DFT results

[PBE0] CeOs4P12 (Im-3): isotropic shear modulus = 133 GPa, isotropic Young's modulus = 328 GPa, isotropic Poisson's ratio = 0.228, elastic constant C11 = 381 GPa, elastic constant C12 = 111 GPa, elastic constant C13 = 111 GPa
[HSE06] grossite CaAl4O7: lattice constant a = 12.869 Å, lattice constant b = 8.881 Å, lattice constant c = 5.447 Å, cell angle β = 106.49 degrees; vs expt.: a = 12.886, b = 8.883, c = 5.442 Å (295 K, powder X-ray diffraction, on the paper's own axes)
[LDA] luberoite (Pt5Se4): energy of formation = -0.34 eV/atom; vs expt.: formation enthalpy -265.4 kJ/mol, or -0.3056 eV/atom (298 K)
[r²SCANh] chalcopyrite CdGeAs2 (I-42d): bulk modulus = 64 GPa; vs expt.: bulk modulus 69.7 GPa
[HSE06 with spin-orbit coupling] pyrochlore Y2Ti2O7, using the r²SCAN-relaxed structure: calculated band gap = 4.50 eV
[optB86b-vdW] fcc Rh: lattice constant a = 3.806 Å; vs expt.: a = 3.796 Å (fcc, 293 K)
[MACE-MPA-0 (a learned potential that was trained on PBE), at its own relaxed structure and not DFT's] BeI2 (I41/acd): volume = 40.2 Å³/atom; vs expt.: volume 33.01 Å³/atom (diffraction)
[r²SCAN+D4] rutile SnO2 (P4_2/mnm, #136) (remark: the highest of several in any direction): LO phonon at Γ = 750 cm⁻¹
[AM05] KBO2 (R-3c, #167): calculated band gap = 4.27 eV
[RPBE] Pd(IO3)2 (Pbca) (remark: it relaxed far from the starting structure): energy of formation = -0.14 eV/atom
[MS2] δ-MoN (P6_3mc, #186): net moment = 0.00 μB/atom
[r²SCAN] antifluorite Mg2Sn (Fm-3m, #225): energy of formation = -0.26 eV/atom; vs expt.: formation enthalpy -80.4 kJ/mol (298 K, derived from thermodynamic data)